DFT results

Crystal; Symmetry; Case; Theory; Calculated band gap [eV]; experiment
GeSe (germanium selenide); -; two-dimensional (2D) nanosheet, two monolayers stacked with a 180° twist, germanium above germanium; HSE06@PBE; 1.56; -
hexagonal close-packed iridium; -; -; rev-vdW-DF2; 0.00; Ir (phase not stated): band gap = 0 eV (metallic, no gap)
ZnHg₂STe₂; P3m1; -; RPBE; 0.00; -
HfTiTaNbN4; P2; 2 + 2 superlattice; PBEsol; 0.00; -
In₃Ga₃P₂As₂Sb₂; Pmm2; 1/1 superlattice; r2SCAN+D3(BJ); 0.18; -
BiSbSe3; -; sheet, two layers, parallel, Se over Se; r2SCAN; 0.75; -
Cu2InGaO4; P-3m1; 1 + 1 superlattice; GW (G0W0 from PBEsol); 1.41; -
MoWSe2Te2; P-6m2; 1 + 1 superlattice; optB88-vdW; 0.41; -
HfZrV4; F-43m; 1 + 1 superlattice; SCAN; 0.00; -
InAlP2; Pmc21; -; HSE06@PBE; 2.20; In0.5Al0.5P (zincblende random alloy, F-43m): smallest direct gap = 2.6 eV (film, low-temperature optical absorption)
SnMgGe₂N₄; Cm; -; r2SCAN; 1.23; -
BiSbSe₂Te; -; two-dimensional (2D) nanosheet, bilayer, parallel stacking, Se over Te; PBE0@PBE; 1.46; -